First-principles data

With r2SCAN, we obtain for Hf2 Mo1 Ni1 [P4/mmm] a computed band gap Eg of 0.00 eV. As measured, P1 Si1 (Cmc21) has a highest zone-centre phonon of 554 cm⁻¹ (polarised Raman). Calculations on P1 Si1 [R-3m] with PBEsol+D3(BJ) (remark: without LO-TO splitting) yield a highest optical phonon frequency at Γ of 554 1/cm.